{"formula": "ordered LaAl0.25Ga0.75", "sg": "C2/m", "xc": "PET-OMAD-S (machine-learned potential)", "volume [Å³/atom]": 24}
{"formula": "strontium ruthenium oxide Sr2Ru3O8", "sg": "C2/m", "case": "(110) surface plane, film thickness 5.4 Å", "xc": "HSE06", "net magnetic moment [μB/atom]": 0.2}
{"formula": "rubidium lithium selenide RbLiSe", "sg": "P4/nmm", "xc": "HSE06", "theoretical band gap [eV]": 3.5}
{"formula": "W5Mo3", "sg": "P4/mmm", "xc": "PBEsol", "remark": "doubtful", "density of states within about 0.2 eV of the Fermi level [states/eV per atom]": 0.476}
{"formula": "magnesium manganese oxide MgMnO2", "sg": "P2_1/m", "case": "neutral Mn_{Mg} (site 2 of 2), 32-atom host supercell", "xc": "PBEsol", "net spin moment of the cell [μB]": 5, "largest spin moment on one atom [μB]": 4.319}
{"formula": "ordered Sn0.25Si0.25Ge0.5", "sg": "Pmc2_1", "case": "(010) surface plane, H-terminated 14.2 Å slab", "xc": "HSE06", "theoretical band gap [eV]": 0.9}
{"formula": "iridium bismuth sulfide IrBiS", "sg": "Pca2_1", "case": "(100) surface plane, film thickness 9.2 Å", "xc": "HISS+SOC", "theoretical smallest direct gap [eV]": 0.652}
{"formula": "Pd8Cu2In", "sg": "C2/m", "case": "(100) surface, 13.2 Å film", "xc": "PBEsol", "work function [eV]": 4.9}
{"formula": "ordered Hf0.5Zr1.5CN", "sg": "C2/m", "xc": "PET-OMat-S (machine-learned potential)", "volume [Å³/atom]": 12}
{"formula": "copper bismuth phosphide Cu4BiP10", "sg": "R3m", "xc": "SOGGA", "density of states within about 0.4 eV of the Fermi level [states/eV per atom]": 0.159}
{"formula": "ordered In0.5Ga0.25Al0.25N", "sg": "P-42m", "case": "Pb_{Ga}, 1/4 substitution", "xc": "r²SCAN+SOC", "substitution energy [eV]": 3.5}
{"formula": "strontium titanium ruthenium oxide Sr2TiRuO6", "sg": "Fm-3m", "case": "neutral Va_{Sr}, 40-atom supercell, referenced to the pure elements", "xc": "PBEsol", "remark": "doubtful", "formation energy [eV]": 6.0}
{"formula": "ordered Ba0.75Ca0.25F2", "sg": "I4/mmm", "case": "neutral Va_{F}, 24-atom host supercell", "xc": "PBEsol+D3", "remark": "doubtful", "net spin moment of the cell [μB]": 0.003, "largest spin moment on one atom [μB]": 0.000}
{"formula": "magnesium carbide Mg2C3", "sg": "C2/m", "case": "Sn_{Mg}, 1/24 substitution", "xc": "optB88-vdW", "remark": "doubtful: it includes the strain energy of another functional's geometry", "substitution energy [eV]": 3.3}
{"formula": "1T-HfS2", "sg": "P-3m1", "xc": "r²SCAN+rVV10", "lattice constant a [Å]": 3.630, "lattice constant c [Å]": 5.881, "lab value": "a = 3.623 Å"}
{"formula": "In4Al2P3SbAs2", "sg": "R3", "xc": "PET-OMAD-S (machine-learned potential)", "bulk modulus [GPa]": 60}
{"formula": "iridium silicide Ir2Si", "sg": "Pnma", "xc": "r²SCAN+SOC", "density of states within about 0.4 eV of the Fermi level [states/eV per atom]": 0.458}
{"formula": "Sc8InS4", "sg": "I4/m", "case": "(101) surface, 10.3 Å film", "xc": "HSE06", "density of states within about 0.2 eV of the Fermi level [states/eV per atom]": 0.564}
{"formula": "strontium oxide SrO2", "sg": "C2/c", "xc": "SevenNet-0 (machine-learned potential)", "volume [Å³/atom]": 15, "lab value": "SrO2 (I4/mmm): volume 13.76 Å³/atom (diffraction)"}
{"formula": "MoSi2C3", "sg": "P6_3mc", "case": "neutral Si_{Mo}, 48-atom host supercell", "xc": "HSE06", "density of states within about 0.4 eV of the Fermi level [states/eV per atom]": 0.215}
{"formula": "ordered Cd0.25Hg0.25Zn0.5Te0.75Se0.25", "sg": "Pm", "xc": "PET-MAD-S 1.6 (machine-learned potential)", "bulk modulus [GPa]": 44}
{"formula": "Gd2NCl3", "sg": "Pbcn", "case": "neutral Va_{Cl} (8-fold site), 24-atom host supercell", "xc": "r2SCAN", "remark": "doubtful", "net spin moment of the cell [μB]": 57}
{"formula": "ZnCoTe2O6", "sg": "P2_1/c", "xc": "rev-vdW-DF2", "net magnetic moment [μB/atom]": 0.3}
{"formula": "alpha-cristobalite SiO2", "sg": "P4_12_12", "case": "Cd_{Si}, 1/8 substitution", "xc": "PBE0", "theoretical widest gap near the Fermi level [eV]": 4.878, "theoretical gap between filled and empty levels [eV]": 1.880, "net spin moment of the cell [μB]": 2, "largest spin moment on one atom [μB]": 0.627, "lab value": "undoped SiO2 (phase not stated): band gap 9.0 eV (indirect)"}